- monoclinic SrAg<sub>2</sub>GeSe<sub>2</sub>S<sub>2</sub> (space group C2): HSE06 hybrid DFT calculated E<sub>gap</sub> 1.07 eV
- hexagonal Sr<sub>4</sub>Ta<sub>2</sub>O<sub>9</sub> (strontium tantalum oxide) (space group P6<sub>3</sub>/m): HSE06 hybrid DFT calculated E<sub>gap</sub> 5.90 eV; vs expt.: Sr4Ta2O9 (cubic): band gap = 4.81 eV (powder)
- triclinic YVSe<sub>2</sub>S<sub>2</sub> (space group P-1): HSE06 hybrid DFT calculated E<sub>gap</sub> 1.71 eV
- orthorhombic Y<sub>3</sub>Pd<sub>4</sub>Zn<sub>4</sub> intermetallic (space group Immm): r2SCAN meta-GGA calculated E<sub>gap</sub> 0.00 eV
- triclinic C<sub>16</sub>H<sub>30</sub>Cl<sub>4</sub>N<sub>4</sub>O<sub>2</sub>U (space group P-1): HSE06 hybrid DFT calculated E<sub>gap</sub> 3.94 eV
- orthorhombic gold(I) fluoride (AuF) (space group Pnma): r2SCAN+rVV10 calculated E<sub>gap</sub> 0.00 eV
- tetragonal KBa<sub>2</sub>LaF<sub>8</sub> (potassium barium lanthanum fluoride) (space group I-4m2): r2SCAN meta-GGA calculated E<sub>gap</sub> 7.41 eV
- C25H24AgN8O3P (space group P1, No. 1): HSE06 hybrid DFT calculated E<sub>gap</sub> 4.49 eV
- monoclinic calcium metavanadate (CaV<sub>2</sub>O<sub>6</sub>) (space group C2/m): GW (G0W0 from r2SCAN) calculated E<sub>gap</sub> 4.52 eV
- trigonal K<sub>2</sub>OsCdH<sub>6</sub> (potassium osmium cadmium hydride) (space group P-3m1): HSE06 hybrid DFT calculated E<sub>gap</sub> 3.19 eV
- monoclinic Li<sub>2</sub>SmSbS<sub>4</sub> (space group P2/m): r2SCAN meta-GGA (remark: 4f levels left out) calculated E<sub>gap</sub> 1.62 eV
- rhombohedral RbTmSeS (space group R3m): HSE06 hybrid DFT (remark: 4f levels left out) calculated E<sub>gap</sub> 2.88 eV
- orthorhombic barium indate (Ba<sub>2</sub>In<sub>2</sub>O<sub>5</sub>) (space group Pmm2): HSE06 hybrid DFT calculated E<sub>gap</sub> 1.53 eV; vs expt.: Ba2In2O5 (Ima2): optical gap = 2.94 eV (at an unstated temperature, by diffuse reflectance spectroscopy, on a polycrystal)
- tetragonal KCeTiO<sub>4</sub> (potassium cerium titanium oxide) (space group P4/nmm): HSE06 hybrid DFT calculated E<sub>gap</sub> 1.77 eV
- rhombohedral Rb<sub>3</sub>Pu<sub>3</sub>VS<sub>8</sub> (rubidium plutonium vanadium sulfide) (space group R-3m): r2SCAN+rVV10 calculated E<sub>gap</sub> 0.00 eV
- tetragonal Y<sub>3</sub>Pt<sub>12</sub>Al intermetallic (space group P4/mmm): r2SCAN meta-GGA calculated E<sub>gap</sub> 0.00 eV
- In2ZrF11 (space group Ibam): r2SCAN meta-GGA calculated E<sub>gap</sub> 1.35 eV
- triclinic C<sub>12</sub>H<sub>11</sub>N<sub>3</sub>O<sub>2</sub> (space group P-1): HSE06 hybrid DFT calculated E<sub>gap</sub> 3.61 eV
- TiTaNb2 (space group F-43m): r2SCAN meta-GGA calculated E<sub>gap</sub> 0.00 eV
- orthorhombic Ba<sub>4</sub>CaZr<sub>5</sub>O<sub>15</sub> (barium calcium zirconium oxide) (space group Cmmm): HSE06 hybrid DFT calculated E<sub>gap</sub> 4.69 eV
- Na(ClO2)F2 (space group Cmcm): HSE06 hybrid DFT calculated E<sub>gap</sub> 4.98 eV
- Hf2Zr6Pd3Ag (space group P4/mmm): r2SCAN meta-GGA calculated E<sub>gap</sub> 0.00 eV
- tetragonal Ni<sub>2</sub>PdAl<sub>2</sub> intermetallic (space group P4/mbm): r2SCAN meta-GGA calculated E<sub>gap</sub> 0.00 eV
- triclinic C<sub>15</sub>H<sub>9</sub>N<sub>3</sub>O<sub>2</sub> (space group P-1): HSE06 hybrid DFT calculated E<sub>gap</sub> 3.33 eV